First-principles data

Within r2SCAN, the (102) surface plane of Ag2ZnI4 (I-4) is found to have a specific surface energy of 0.16 J m⁻².
Within r2SCAN+U, hollandite TiO2 (I4/m) is found to have a volume per atom of 12.9 Å³ per atom. As measured, TiO2 (P42/mnm) has a volume of 10.38 Å³/atom (diffraction).